DFT results

Within PBEsol, NiTi2 [Fm-3m] is found to have a lowest zone-centre optic mode frequency (negative when imaginary) of 228.6 cm⁻¹.
SnGeSi6O16 [#5] (under biaxial strain of +2% in the (010) plane, other dimensions fixed) was studied in rigid-ion Morse (force field), where its total energy per atom referenced to zero strain equals 0.943 meV/atom and its half-trace of the in-plane stress tensor (compression negative) equals 0.483 GPa.
Within PET-OMat-S (machine-learned potential), Sc7YN8 [C2/m] is found to have a bulk elastic modulus of 186 GPa.
Within PET-OMat-S (machine-learned potential), Al6CoPt5 [#65] (remark: without LO-TO splitting) is found to have a highest-frequency Γ mode without LO–TO splitting of 375 cm⁻¹.
Within PET-OMat-S+D3(BJ) (machine-learned potential), rubidium bromide [#221] (-2% (001) biaxial strain) is found to have a total energy per atom referenced to zero strain of 3.626 meV/atom and a half-trace of the in-plane stress tensor (compression negative) of -0.864 GPa.
Within HSE06@PBE, ZnGeO2 [#36] (at p = 1.5 GPa) is found to have a calculated lowest direct band-gap energy E_dir of 3.071 eV.
Within PBEsol, NbZrC2 [#123] is found to have a bulk elastic modulus of 277 GPa.
hexagonal perovskite rubidium nickel chloride (-2% (0001) biaxial strain) was studied in PET-OMat-S (machine-learned potential), where its total energy per atom referenced to zero strain equals 2.654 meV/atom and its half-trace of the in-plane stress tensor (compression negative) equals -0.869 GPa.
Fe2AsBr [#187] was studied in PBEsol, where its net spin moment equals 0.9 μ_B/atom.
Sn2ZnMgO6 [#146] (+2% (0001) biaxial strain) was studied in PET-OMat-S (machine-learned potential), where its total energy per atom referenced to zero strain equals 9.298 meV/atom and its half-trace of the in-plane stress tensor (compression negative) equals 6.181 GPa.
Within AM05, Zn3MgSe2Te2 [#156] (under biaxial strain of +2.4% in the (0001) plane, other dimensions fixed) is found to have a CBM effective mass of 0.13 m_0.
Within r2SCAN, RuZrSr2O6 [#123] (at p = 10 GPa) is found to have a highest spin moment of any atom of 1.458 μB.
A15 V3Sb [#223] was studied in PBE, where its formation energy from the elements equals -0.2 eV atom⁻¹.
In experiments on ScN (Fm-3m), the density is 4.2 g/cm³ and a = 4.509 Å (diffraction). rock-salt scandium nitride was studied in PBE, where its mass per unit volume equals 4.247 g/cm3, its mean distance to the closest neighbouring atom equals 2.259 Å, its unit-cell edge length a equals 4.518 Å and its average distance from the N site to its 6 nearest neighbors equals 2.259 Å.
Within LDA, PbGeSSe [Amm2] is found to have a formation energy from the elements of -0.3 eV atom⁻¹.
Within vdW-DF-C09, barium aluminum tantalate [#123] (-2% (100) biaxial strain) is found to have an orientationally averaged effective hole mass (harmonic average) of 1.335 m_0.
GaInSeTe [#160] (-1.2% (0001) biaxial strain) was studied in PET-OMat-S+D3(BJ) (machine-learned potential), where its lowest zone-centre optic mode frequency (negative when imaginary) equals 36.48 cm⁻¹.
Within r2SCAN, TiWO4 [#65] is found to have a D(E) averaged from about 0.2 eV below to about 0.2 eV above E_F of 0.608 states/eV per atom.
Within PBEsol, Ga6PAs5 [P3m1] (on the lattice of Al6PAs5) is found to have a CBM effective mass of 0.03 m_0.
Within PET-MAD-S 1.6 (machine-learned potential), PbMg2Se3 [P-3m1] is found to have a formation energy from the elements of -1.2 eV atom⁻¹.
Within MACE-MPA-0 (machine-learned potential), Ba2TiPbO6 [P4mm] is found to have a formation energy from the elements of -2.5 eV atom⁻¹.
Within GW (G₀W₀@PBE), cubic rubidium lead bromide is found to have a calculated band gap of 2.6 eV.
barium zirconate [#140] (-1.5% strain along the [001] axis, no transverse cell relaxation) was studied in PBEsol, where its CBM effective mass equals 0.49 m_0.
PtNi6 [C2/m] (no spin) was studied in PW91 (remark: doubtful), where its D(E) averaged from about 0.4 eV below to about 0.4 eV above E_F equals 1.996 states/eV per atom.
B1 barium selenide was studied in PET-OMAD-S (machine-learned potential), where its Hill-averaged shear modulus G_H equals 20.59 GPa, its polycrystalline Young's modulus (Hill) equals 52.54 GPa, its elastic stiffness constant C11 equals 89.51 GPa, its elastic stiffness constant C12 equals 13.88 GPa, its elastic stiffness constant C44 equals 13.37 GPa and its ν_H equals 0.276.
Ti6IrAg [Pm-3] was studied in PBE (remark: doubtful: it includes the strain energy of another functional's geometry), where its formation energy from the elements equals -0.3 eV atom⁻¹.
Measurements on unstrained TaNO (P21/c) find a highest zone-centre phonon of 835 cm⁻¹ (powder, Raman at ambient conditions). Within PBE, β-TaNO [#14] (-3.6% strain along the [001] axis, no transverse cell relaxation) (remark: without LO-TO splitting) is found to have a highest-frequency Γ mode without LO–TO splitting of 849 cm⁻¹.
Au3Rb3Sb2 [#166] (-2.25% strain along the [0001] axis, no transverse cell relaxation) was studied in PBE, where its mean distance to the closest neighbouring atom equals 3.055 Å, its minimum first-shell distance around Sb equals 2.677 Å and its first-shell Sb bond distance (max.) equals 2.677 Å.
Within PBEsol, SnTi2Sr3O9 [#123] (-2.4% strain applied along the [001] axis) is found to have a unit-cell edge length a of 3.982 Å, a lattice constant c of 11.55 Å, a mass per unit volume of 5.632 g/cm3, a mean distance to the closest neighbouring atom of 2.103 Å, a minimum first-shell distance around O of 1.877 Å and a first-shell O bond distance (max.) of 2.012 Å.
Within LAK, InSc2Y3N6 [#10] is found to have a calculated band gap of 1.2 eV.
GeBiInTe4 [P2] was studied in PBEsol, where its D(E) averaged from about 0.4 eV below to about 0.4 eV above E_F equals 0.232 states/eV per atom.
Li2HfO3 [C2/c] was studied in HSE06, where its calculated lowest direct band-gap energy E_dir equals 6.103 eV.